Calculated properties

## zinc tin diphosphide (P-4m2, no. 115), at 2 GPa
PET-OMat-S (machine-learned potential) results
orientation-averaged phonon thermal conductivity at 300 K: 50.48 W m⁻¹ K⁻¹
in-plane (⊥ c) lattice thermal conductivity at 300 K: 52.68 W m⁻¹ K⁻¹
lattice thermal conductivity in the c direction at 300 K: 46.08 W m⁻¹ K⁻¹
isotopically pure lattice thermal conductivity κ_pure at 300 K, averaged over x, y and z: 60.35 W m⁻¹ K⁻¹
observed: ZnSnP2 (I-42d) at ambient pressure: thermal conductivity 4.2 W/(m K) (polycrystal, 300 K, flash thermal diffusivity)

## smithsonite (ZnCO3) (R-3c), at 4.5 GPa
PET-MAD-S 1.6 (machine-learned potential) results
orientation-averaged phonon thermal conductivity at 300 K: 6.971 W m⁻¹ K⁻¹
in-plane (⊥ c) lattice thermal conductivity at 300 K: 6.696 W m⁻¹ K⁻¹
lattice thermal conductivity in the c direction at 300 K: 7.522 W m⁻¹ K⁻¹
isotopically pure lattice thermal conductivity κ_pure at 300 K, averaged over x, y and z: 7.099 W m⁻¹ K⁻¹
observed: ZnCO3 (R-3c): thermal conductivity 3.31 W/(m K) (polycrystal, 99% dense, 308 K, measured on a machined disk)

## w-BN (P63mc)
PET-OMAD-S (machine-learned potential) results
orientation-averaged phonon thermal conductivity at 300 K: 665.3 W m⁻¹ K⁻¹
in-plane (⊥ c) lattice thermal conductivity at 300 K: 681.0 W m⁻¹ K⁻¹
lattice thermal conductivity in the c direction at 300 K: 634.0 W m⁻¹ K⁻¹
isotopically pure lattice thermal conductivity κ_pure at 300 K, averaged over x, y and z: 1158 W m⁻¹ K⁻¹
observed: BN (P63/mmc): thermal conductivity 420 W/(m K) (in the basal plane, 295 K, time-domain thermoreflectance); BN (hexagonal (α-BN), P63/mmc): thermal conductivity 2.9 W/(m K) (along c); BN (zincblende, F-43m): thermal conductivity 7.6 W/(cm K), or 760 W/(m K) (298 K)

## cinnabar-type HgSe (P3221)
PET-OMat-S+D3(BJ) (machine-learned potential) results
remark: doubtful
orientation-averaged phonon thermal conductivity at 300 K: 0.660 W m⁻¹ K⁻¹
in-plane (⊥ c) lattice thermal conductivity at 300 K: 0.630 W m⁻¹ K⁻¹
lattice thermal conductivity in the c direction at 300 K: 0.720 W m⁻¹ K⁻¹
isotopically pure lattice thermal conductivity κ_pure at 300 K, averaged over x, y and z: 0.663 W m⁻¹ K⁻¹
observed: HgSe (F-43m): thermal conductivity 0.01 W/(cm K) (300 K, lattice part)

## SrPbAlTaO6 (F-43m, no. 216)
r2SCAN results
orientation-averaged phonon thermal conductivity at 300 K: 4.403 W m⁻¹ K⁻¹
isotopically pure lattice thermal conductivity κ_pure at 300 K, averaged over x, y and z: 4.409 W m⁻¹ K⁻¹

## Ga2AlP3 (I-4m2)
PET-OMat-S+D3(BJ) (machine-learned potential) results
orientation-averaged phonon thermal conductivity at 300 K: 47.58 W m⁻¹ K⁻¹
in-plane (⊥ c) lattice thermal conductivity at 300 K: 51.47 W m⁻¹ K⁻¹
isotopically pure lattice thermal conductivity κ_pure at 300 K, averaged over x, y and z: 48.89 W m⁻¹ K⁻¹

## scandium aluminum nitride Sc5Al2N7 (R-3m, no. 166), under biaxial strain of +0.5% in the (0001) plane
PET-OMAD-S (machine-learned potential) results
orientation-averaged phonon thermal conductivity at 300 K: 15.74 W m⁻¹ K⁻¹
in-plane (⊥ c) lattice thermal conductivity at 300 K: 16.12 W m⁻¹ K⁻¹
lattice thermal conductivity in the c direction at 300 K: 14.97 W m⁻¹ K⁻¹
isotopically pure lattice thermal conductivity κ_pure at 300 K, averaged over x, y and z: 15.74 W m⁻¹ K⁻¹

## potassium lithium telluride KLiTe (P4/nmm, no. 129)
PET-OMAD-S (machine-learned potential) results
orientation-averaged phonon thermal conductivity at 300 K: 1.875 W m⁻¹ K⁻¹
in-plane (⊥ c) lattice thermal conductivity at 300 K: 2.243 W m⁻¹ K⁻¹
lattice thermal conductivity in the c direction at 300 K: 1.141 W m⁻¹ K⁻¹
isotopically pure lattice thermal conductivity κ_pure at 300 K, averaged over x, y and z: 1.935 W m⁻¹ K⁻¹

## calcium magnesium antimonide CaMg2Sb2 (P-3m1, no. 164)
PET-OMat-S (machine-learned potential) results
orientation-averaged phonon thermal conductivity at 300 K: 4.449 W m⁻¹ K⁻¹
in-plane (⊥ c) lattice thermal conductivity at 300 K: 4.463 W m⁻¹ K⁻¹
lattice thermal conductivity in the c direction at 300 K: 4.423 W m⁻¹ K⁻¹
isotopically pure lattice thermal conductivity κ_pure at 300 K, averaged over x, y and z: 4.489 W m⁻¹ K⁻¹
observed: thermal conductivity 4.55 W/(m K) (polycrystal, 295 K, laser flash)

## ordered MgTe0.25S0.75 (P-43m, no. 215)
PET-MAD-S 1.6 (machine-learned potential) results
orientation-averaged phonon thermal conductivity at 300 K: 17.09 W m⁻¹ K⁻¹
isotopically pure lattice thermal conductivity κ_pure at 300 K, averaged over x, y and z: 18.19 W m⁻¹ K⁻¹

## ordered Hg0.25Zn0.75S0.5Se0.5 (P3m1, no. 156)
r2SCAN results
remark: doubtful
orientation-averaged phonon thermal conductivity at 300 K: 2.558 W m⁻¹ K⁻¹
lattice thermal conductivity in the c direction at 300 K: 1.310 W m⁻¹ K⁻¹
isotopically pure lattice thermal conductivity κ_pure at 300 K, averaged over x, y and z: 2.624 W m⁻¹ K⁻¹

## moissanite-6H (carborundum), at 2.5 GPa
PET-OMat-S (machine-learned potential) results
orientation-averaged phonon thermal conductivity at 300 K: 344.9 W m⁻¹ K⁻¹
in-plane (⊥ c) lattice thermal conductivity at 300 K: 382.2 W m⁻¹ K⁻¹
lattice thermal conductivity in the c direction at 300 K: 270.4 W m⁻¹ K⁻¹
isotopically pure lattice thermal conductivity κ_pure at 300 K, averaged over x, y and z: 388.5 W m⁻¹ K⁻¹
observed: SiC (6H, P63mc): thermal conductivity 4.9 W/(cm K) (293 K, doping 1e17 cm-3); SiC (6H, P63mc) at ambient pressure: thermal conductivity 4.9 W/(cm K) (in the basal plane, 298 K), thermal conductivity 273 W/(m K) (single crystal, along c, 300 K, semi-insulating)

## ordered InSb0.75P0.25 (P-43m, no. 215)
PBEsol results
orientation-averaged phonon thermal conductivity at 300 K: 9.203 W m⁻¹ K⁻¹
isotopically pure lattice thermal conductivity κ_pure at 300 K, averaged over x, y and z: 9.233 W m⁻¹ K⁻¹

## magnesium chromate(VI) (Cmcm, no. 63)
PET-OMAD-S (machine-learned potential) results
orientation-averaged phonon thermal conductivity at 300 K: 8.007 W m⁻¹ K⁻¹
isotopically pure lattice thermal conductivity κ_pure at 300 K, averaged over x, y and z: 8.071 W m⁻¹ K⁻¹

## magnesium carbodiimide (R-3m, no. 166), under biaxial strain of +2% in the (11-20) plane
PET-MAD-S 1.6 (machine-learned potential) results
orientation-averaged phonon thermal conductivity at 300 K: 17.64 W m⁻¹ K⁻¹
in-plane (⊥ c) lattice thermal conductivity at 300 K: 16.12 W m⁻¹ K⁻¹
lattice thermal conductivity in the c direction at 300 K: 20.68 W m⁻¹ K⁻¹
isotopically pure lattice thermal conductivity κ_pure at 300 K, averaged over x, y and z: 18.21 W m⁻¹ K⁻¹

## ordered Mg0.5Zn0.5O (P4/mmm, no. 123)
r2SCAN results
orientation-averaged phonon thermal conductivity at 300 K: 21.03 W m⁻¹ K⁻¹
in-plane (⊥ c) lattice thermal conductivity at 300 K: 21.34 W m⁻¹ K⁻¹
lattice thermal conductivity in the c direction at 300 K: 20.42 W m⁻¹ K⁻¹
isotopically pure lattice thermal conductivity κ_pure at 300 K, averaged over x, y and z: 21.61 W m⁻¹ K⁻¹

## BaAg2GeS4 (I222)
PET-OMat-S (machine-learned potential) results
orientation-averaged phonon thermal conductivity at 300 K: 0.517 W m⁻¹ K⁻¹
isotopically pure lattice thermal conductivity κ_pure at 300 K, averaged over x, y and z: 0.519 W m⁻¹ K⁻¹

## ordered Ge0.5Si0.5C (P-6m2, no. 187), uniaxial strain ∥ [1-100]: +1.5%
PET-OMAD-S+D3(BJ) (machine-learned potential) results
orientation-averaged phonon thermal conductivity at 300 K: 39.58 W m⁻¹ K⁻¹
in-plane (⊥ c) lattice thermal conductivity at 300 K: 58.36 W m⁻¹ K⁻¹
lattice thermal conductivity in the c direction at 300 K: 2.029 W m⁻¹ K⁻¹
isotopically pure lattice thermal conductivity κ_pure at 300 K, averaged over x, y and z: 41.77 W m⁻¹ K⁻¹

## ordered MgS0.25Se0.75 (Pm-3m, no. 221)
PBEsol results
remark: doubtful: the k-mesh, or the interpolation on it, may be too coarse
orientation-averaged phonon thermal conductivity at 300 K: 8.861 W m⁻¹ K⁻¹
isotopically pure lattice thermal conductivity κ_pure at 300 K, averaged over x, y and z: 9.021 W m⁻¹ K⁻¹

## ordered Mg0.5Cd0.25Zn0.25O (P-4m2, no. 115), at 2 GPa
r2SCAN results
orientation-averaged phonon thermal conductivity at 300 K: 22.87 W m⁻¹ K⁻¹
in-plane (⊥ c) lattice thermal conductivity at 300 K: 29.08 W m⁻¹ K⁻¹
lattice thermal conductivity in the c direction at 300 K: 10.44 W m⁻¹ K⁻¹
isotopically pure lattice thermal conductivity κ_pure at 300 K, averaged over x, y and z: 24.37 W m⁻¹ K⁻¹

## zinc carbodiimide (C2/m, no. 12)
r2SCAN results
orientation-averaged phonon thermal conductivity at 300 K: 5.831 W m⁻¹ K⁻¹
isotopically pure lattice thermal conductivity κ_pure at 300 K, averaged over x, y and z: 5.868 W m⁻¹ K⁻¹

## ordered AlP0.75Sb0.25 (R3m, no. 160), uniaxial strain ∥ [0001]: -1.2%
PET-MAD-S 1.6 (machine-learned potential) results
orientation-averaged phonon thermal conductivity at 300 K: 30.17 W m⁻¹ K⁻¹
in-plane (⊥ c) lattice thermal conductivity at 300 K: 39.94 W m⁻¹ K⁻¹
isotopically pure lattice thermal conductivity κ_pure at 300 K, averaged over x, y and z: 30.39 W m⁻¹ K⁻¹

## wulfenite (PbMoO4) (I41/a)
PET-OMAD-S (machine-learned potential) results
orientation-averaged phonon thermal conductivity at 300 K: 1.268 W m⁻¹ K⁻¹
in-plane (⊥ c) lattice thermal conductivity at 300 K: 1.337 W m⁻¹ K⁻¹
lattice thermal conductivity in the c direction at 300 K: 1.129 W m⁻¹ K⁻¹
isotopically pure lattice thermal conductivity κ_pure at 300 K, averaged over x, y and z: 1.271 W m⁻¹ K⁻¹
observed: thermal conductivity 1.5 W/(m K) (scheelite, single crystal, 298 K), thermal conductivity 1.5 W/(m K) (along c)

## CaAl2Si2-type BaCd2As2
PET-OMat-S (machine-learned potential) results
orientation-averaged phonon thermal conductivity at 300 K: 2.248 W m⁻¹ K⁻¹
in-plane (⊥ c) lattice thermal conductivity at 300 K: 2.415 W m⁻¹ K⁻¹
lattice thermal conductivity in the c direction at 300 K: 1.914 W m⁻¹ K⁻¹
isotopically pure lattice thermal conductivity κ_pure at 300 K, averaged over x, y and z: 2.261 W m⁻¹ K⁻¹
observed: thermal conductivity 2.83 W/(m K) (polycrystal, 295 K, laser flash), thermal conductivity 2.8 W/(m K) (polycrystal, 300 K, less the electrons' part)

## ordered ZnS0.5Se0.5 (P-4m2, no. 115)
PET-OMat-S+D3(BJ) (machine-learned potential) results
orientation-averaged phonon thermal conductivity at 300 K: 18.74 W m⁻¹ K⁻¹
in-plane (⊥ c) lattice thermal conductivity at 300 K: 19.51 W m⁻¹ K⁻¹
lattice thermal conductivity in the c direction at 300 K: 17.20 W m⁻¹ K⁻¹
isotopically pure lattice thermal conductivity κ_pure at 300 K, averaged over x, y and z: 19.65 W m⁻¹ K⁻¹

## 3R-WS2 (R3m), +1.5% biaxial strain in the (0001) plane
PET-OMat-S+D3(BJ) (machine-learned potential) results
orientation-averaged phonon thermal conductivity at 300 K: 113.5 W m⁻¹ K⁻¹
in-plane (⊥ c) lattice thermal conductivity at 300 K: 168.8 W m⁻¹ K⁻¹
lattice thermal conductivity in the c direction at 300 K: 2.771 W m⁻¹ K⁻¹
isotopically pure lattice thermal conductivity κ_pure at 300 K, averaged over x, y and z: 156.2 W m⁻¹ K⁻¹
observed: unstrained WS2 (P63/mmc): thermal conductivity 53 W/(m K) (bilayer), thermal conductivity 124 W/(m K) (in the basal plane, 295 K), thermal conductivity 2.9 W/(m K) (along c, 295 K, frequency-domain thermoreflectance)

## TiPtSi (F-43m), at 4 GPa
PET-OMAD-S (machine-learned potential) results
orientation-averaged phonon thermal conductivity at 300 K: 33.20 W m⁻¹ K⁻¹
isotopically pure lattice thermal conductivity κ_pure at 300 K, averaged over x, y and z: 34.94 W m⁻¹ K⁻¹

## potassium bismuth oxide KBiO2 (C2/c, no. 15)
PET-OMAD-S (machine-learned potential) results
orientation-averaged phonon thermal conductivity at 300 K: 1.745 W m⁻¹ K⁻¹
isotopically pure lattice thermal conductivity κ_pure at 300 K, averaged over x, y and z: 1.747 W m⁻¹ K⁻¹

## gallium aluminum nitride Ga2AlN3 (I-4m2, no. 119), at 7.5 GPa
PET-OMAD-S (machine-learned potential) results
orientation-averaged phonon thermal conductivity at 300 K: 128.2 W m⁻¹ K⁻¹
in-plane (⊥ c) lattice thermal conductivity at 300 K: 141.8 W m⁻¹ K⁻¹
isotopically pure lattice thermal conductivity κ_pure at 300 K, averaged over x, y and z: 141.3 W m⁻¹ K⁻¹

## carbon (Fd-3m, no. 227), under +3% shear between [110] and [001]
PET-OMAD-S (machine-learned potential) results
orientation-averaged phonon thermal conductivity at 300 K: 2017 W m⁻¹ K⁻¹
isotopically pure lattice thermal conductivity κ_pure at 300 K, averaged over x, y and z: 2701 W m⁻¹ K⁻¹
observed: unstrained C (diamond, Fd-3m): thermal conductivity 2100 W/(m K) (typical value)

## 1T-hafnium disulphide
rVV10 results
orientation-averaged phonon thermal conductivity at 300 K: 10.36 W m⁻¹ K⁻¹
in-plane (⊥ c) lattice thermal conductivity at 300 K: 13.98 W m⁻¹ K⁻¹
lattice thermal conductivity in the c direction at 300 K: 3.109 W m⁻¹ K⁻¹
isotopically pure lattice thermal conductivity κ_pure at 300 K, averaged over x, y and z: 10.42 W m⁻¹ K⁻¹

## ordered Mg0.5Zn0.5Se (P-4m2, no. 115)
PET-OMat-S (machine-learned potential) results
orientation-averaged phonon thermal conductivity at 300 K: 13.26 W m⁻¹ K⁻¹
in-plane (⊥ c) lattice thermal conductivity at 300 K: 13.85 W m⁻¹ K⁻¹
lattice thermal conductivity in the c direction at 300 K: 12.07 W m⁻¹ K⁻¹
isotopically pure lattice thermal conductivity κ_pure at 300 K, averaged over x, y and z: 14.01 W m⁻¹ K⁻¹